{"compound": "NaCoZr2Cl11", "space_group": "C2/m", "method": "PBE", "mean distance between the Cl site and its first-shell neighbors [Å]": 2.648}
{"compound": "akimotoite (magnesium metasilicate)", "space_group": "R-3, No. 148", "system": "-1% equibiaxial strain in (0001)", "method": "PBEsol", "remark": "doubtful", "harmonic mean of the directional hole effective masses [m0]": 2.988}
{"compound": "Zr4V4W3Re", "space_group": "C2/m, No. 12", "system": "uniaxially strained by +1% along [100]", "method": "PBE", "maximum first-shell bond length around rhenium [Å]": 2.635, "strain averaged over the two transverse directions [%]": -0.368}
{"compound": "MnCoC2O6", "space_group": "R-3, No. 148", "method": "PBE", "average volume per atom [Å³ per atom]": 10.0}
{"compound": "ordered CaMo0.5W0.5O4", "space_group": "I-4, No. 82", "method": "PBE", "E_form [eV per atom]": -2.59}
{"compound": "CdSn5S6", "space_group": "Pm", "system": "+1.5% biaxial strain in the (010) plane", "method": "r2SCAN+rVV10", "electron effective mass m* [m0]": 0.34}
{"compound": "matlockite PbFCl", "system": "+3% biaxial strain in (001), no Poisson relaxation", "method": "GLLB-SC", "harmonic mean of the directional hole effective masses [m0]": 1.810}
{"compound": "NbCo2Al", "space_group": "P4/mmm, No. 123", "method": "LDA", "E_form [eV per atom]": -0.41}
{"compound": "BaAg2Al", "space_group": "R-3m", "method": "PBE", "average volume per atom [Å³ per atom]": 27.4}
{"compound": "YLuAl2O6", "space_group": "P-3m1, No. 164", "system": "uniaxially strained by +2.4% along [0001]", "method": "HSE06@PBE", "calculated minimum direct energy gap [eV]": 5.757}
{"compound": "zinc blende Si0.5Ge0.5", "system": "-1.5% equibiaxial strain in (001)", "method": "SevenNet-0 (machine-learned potential)", "average volume per atom [Å³ per atom]": 21.6}
{"compound": "scheelite-type NaO4I", "system": "+3% biaxial strain in (001), no Poisson relaxation", "method": "GLLB-SC", "electron effective mass m* [m0]": 0.86}
{"compound": "ordered Ga0.5Al0.5N", "space_group": "P3m1, No. 156", "system": "+2% biaxial strain in (0001), no Poisson relaxation", "method": "GW (G₀W₀@PBE)", "calculated minimum direct energy gap [eV]": 3.969}
{"compound": "Al2TaSbO8", "space_group": "P2, No. 3", "method": "PBEsol", "calculated minimum direct energy gap [eV]": 3.185}
{"compound": "PbBi", "space_group": "Pm-3m, No. 221", "method": "PBE", "ρ_calc [g/cm³]": 10.80, "average distance from each atom to its closest neighbor [Å]": 3.463, "lattice parameter along the a axis [Å]": 3.999, "minimum nearest-neighbour distance for Pb [Å]": 3.463}
{"compound": "TiTaC2", "space_group": "P4/mmm, No. 123", "system": "uniaxially strained by +2% along [100]", "method": "r2SCAN", "remark": "without LO-TO splitting", "top zone-centre optical mode [1/cm]": 627}
{"compound": "LiCl", "space_group": "Pm-3m", "method": "PBE", "calculated E_gap [eV]": 4.39, "measured": "LiCl (Fm-3m): optical gap 8.6 eV (lowest absorption peak)"}
{"compound": "RuNiGa2", "space_group": "P4/mmm, No. 123", "system": "[100]–[001] shear strain: +3%", "method": "r2SCAN", "remark": "doubtful: it includes the strain energy of another functional's geometry", "strain energy per atom [meV/atom]": 3.929}
{"compound": "HfWO4", "space_group": "P4/mmm, No. 123", "method": "MACE-MPA-0 (machine-learned potential)", "remark": "without LO-TO splitting", "top zone-centre optical mode [1/cm]": 600}
{"compound": "YSc2N3", "space_group": "P21/m", "method": "PET-OMAD-S (machine-learned potential)", "B0 [GPa]": 186}
{"compound": "GaCl2", "space_group": "Pnna", "method": "PET-OMat-S (machine-learned potential)", "remark": "without LO-TO splitting", "top zone-centre optical mode [1/cm]": 360}
{"compound": "AgCu2Ge", "space_group": "F-43m, No. 216", "system": "at 6 GPa", "method": "LDA", "average volume per atom [Å³ per atom]": 13.0}
{"compound": "LaLuAl2O6", "space_group": "I-42m, No. 121", "system": "+2% equibiaxial strain in (001)", "method": "SevenNet-l3i5 (machine-learned potential)", "strain energy per atom [meV/atom]": 7.104, "mean in-plane normal stress in the tension-positive convention [GPa]": 5.224}
{"compound": "HfSnSe4", "space_group": "P4/mmm, No. 123", "method": "CHGNet 0.3.0 (machine-learned potential)", "remark": "doubtful: it relaxed to a cell whose proportions differ from the given one's by over 8%", "average volume per atom [Å³ per atom]": 25.5}